DFT results

Li2SrSiO4 (lithium strontium orthosilicate) (P3121, #152) was studied in an estimate of Ce³⁺'s light (r²SCAN+U ΔSCF and a learned potential's force constants), where its estimated Stokes shift for trivalent cerium equals 0.26 eV and its estimated FWHM of each of the two Ce³⁺ emission bands at 300 K equals 217 meV.
Sb7Te (R3m, #160) was studied in r²SCAN+D4, where its crystallographic density Dx equals 6.65 g/cm³, its formation energy with respect to competing phases equals 52 meV/atom and its electronic DOS g(EF) equals 0.38 per eV per atom.